{"formula": "monoclinic Sc2GeTe4", "sg": "C2/m, No. 12", "case": "(40-1) surface", "xc": "r²SCAN", "surface energy [J m-2]": 0.23}
{"formula": "monoclinic GeSi2O6", "sg": "C2, No. 5", "xc": "AFQMC on cohesion (against r2SCAN)", "AFQMC correction to the cohesive energy [eV/atom]": 0.02}
{"formula": "CsAg3Se2", "sg": "C2/m", "xc": "the RPA on the volume (on r2SCAN's orbitals)", "V0 (RPA) [Å3/atom]": 25.65, "measured": "volume 26.02 Å³/atom (diffraction)"}
{"formula": "tetragonal SrCu2O2", "sg": "I4_1/amd, No. 141", "case": "(100) surface", "xc": "r²SCAN", "ionization energy [eV]": 3.79}